Simulation summary

1. Mn2CoAu [P4/mmm], (110) surface, 4.2 Å film: DFT (PBEsol) (remark: not the ground state; doubtful) density of states within about 0.2 eV of the Fermi level 0.690 states/eV per atom, spin polarisation near the Fermi level -25.16 %
2. AlCu [C2/m], (001)-oriented surface, 21.6 Å film: DFT (r2SCAN) density of states within about 0.2 eV of the Fermi level 0.280 states/eV per atom
3. CuNi [P-6m2], (11-20)-oriented surface, 6.2 Å film: DFT (PBEsol) density of states within about 0.2 eV of the Fermi level 1.170 states/eV per atom, spin polarisation near the Fermi level -57.72 %, largest spin moment on one atom 0.543 μB
4. ordered Mg0.5Zn0.5Se [R3m]: PBEsol+D3 mean electron effective mass 0.13 electron masses
5. ORbSY [Pmm2], substitutional Te on the S site, 1 in 8: DFT (PBEsol) calculated widest gap near the Fermi level 1.074 eV, calculated gap between filled and empty levels 1.074 eV
6. rock-salt TiC [Fm-3m]: DFT (PBE) volume 10.2 Å³ per atom [experiment: volume 10.13 Å³/atom (diffraction)]
7. Ge2MgO4Sn, two-dimensional structure: hybrid DFT (HSE06) calculated band gap 3.34 eV
8. AlKTe2 [I4/mcm]: DFT (PBE) formation energy -0.82 eV per atom
9. IrSi [P213]: DFT (PBE) calculated band gap 0.00 eV
10. ordered Si1.5Ge0.5C [Imm2], (100)-oriented surface, 6.2 Å film: SevenNet-l3i5 (machine-learned potential) surface energy 1.16 J/m²
11. 1T-PtTe2, neutral missing Pt atom, 27-atom cell, Te-rich: rev-vdW-DF2 (remark: doubtful: it includes the strain energy of another functional's geometry) formation energy 0.58 eV
12. NbS2 [P63/mmc], neutral S self-interstitial, 24-atom cell, S-rich: DFT (LDA) (remark: doubtful: it includes the strain energy of another functional's geometry) formation energy 1.00 eV
13. LiNbO3 [C2/c], (001)-oriented surface, 19.6 Å film: DFT (PBEsol) calculated smallest direct gap 2.782 eV [experiment: bulk LiNbO3 (R3c): smallest direct gap 4.3 eV (single crystal, 298 K, direct transition)]
14. YLuTa2O8 [C2], Nb substituting for Ta (site 1 of 2), 1 in 4: SCAN (remark: doubtful: it includes the strain energy of another functional's geometry) substitution energy 0.33 eV
15. C11b AlCr2: DFT (PBEsol) density of states within about 0.4 eV of the Fermi level 0.804 states/eV per atom
16. CdO [Fm-3m], (001) surface, 7.0 Å film: PW91 density of states within about 0.2 eV of the Fermi level 0.059 states/eV per atom
17. Si, two-dimensional structure: DFT (PBE) mean distance to the nearest neighbour 2.252 Å, height between the outermost atoms 0.000 Å, mean distance from Si to its 3 nearest neighbours 2.252 Å
18. graphite (C) [P63/mmc]: DFT (LDA) volume 8.6 Å³ per atom [experiment: volume 8.82 Å³/atom (diffraction)]
19. Nb2Si6Ta [C222]: DFT (PBE) mean distance from Nb to its 10 nearest neighbours 2.713 Å
20. Al2AsP [P3m1], (11-20) surface, 11.9 Å film: DFT (PBEsol) ionization potential 5.51 eV
21. Cd2Hg2SeTe3 [P3m1]: PET-OMat-S (machine-learned potential) formation energy -0.31 eV per atom
22. MgO10Sn4Zn [Amm2]: WC (remark: doubtful: it includes the strain energy of another functional's geometry) formation energy -1.69 eV per atom
23. CaHgSb [P-62m], (10-10)-oriented surface, 13.8 Å film: PBE+D3 work function 3.23 eV
24. CaCdF4 [R-3m], neutral Cd self-interstitial, 24-atom cell: DFT (PBEsol) largest shift of a host atom 2.256 Å
25. CuPt-ordered In0.5Al0.5P [R3m]: HSE06@PBE calculated widest gap near the Fermi level 2.054 eV, calculated gap between filled and empty levels 2.054 eV [experiment: In0.5Al0.5P (alloy, F-43m): smallest direct gap 2.69 eV (film, 5 K)]
26. InGaSe2 [P3m1], sheet, 2 layers: PBE+D3(BJ) (remark: doubtful) ionization potential 5.73 eV
27. Ni3Sb2Sn2 [C2/m], (001)-oriented surface, 5.0 Å film: DFT (PBEsol) work function 4.54 eV
28. CHfNTi [R3m], neutral C antisite on the N site, 28-atom cell, from the pure elements: DFT (r2SCAN) formation energy 1.81 eV
29. AgSeTl [Pnma], (010)-oriented surface, 11.5 Å film: PBE0@PBE electron affinity 3.40 eV
30. AgAl [R-3m], (11-20)-oriented surface, 5.9 Å film: PW91 density of states within about 0.2 eV of the Fermi level 0.316 states/eV per atom
31. C5MoSi4 [P3m1], neutral missing Si atom (site 1 of 4), 40-atom cell: DFT (LDA) (remark: doubtful: the average over energy may be far from the value at the Fermi level itself, and can even change the other way) density of states within about 0.4 eV of the Fermi level 0.212 states/eV per atom
32. L12 Ni3Pt [Pm-3m]: MACE-MPA-0 (machine-learned potential) shear modulus (Hill average) 92.86 GPa, Young's modulus (Hill average) 243.2 GPa, energy of mixing from Pt and Ni in the Fm-3m structure -62.87 meV/atom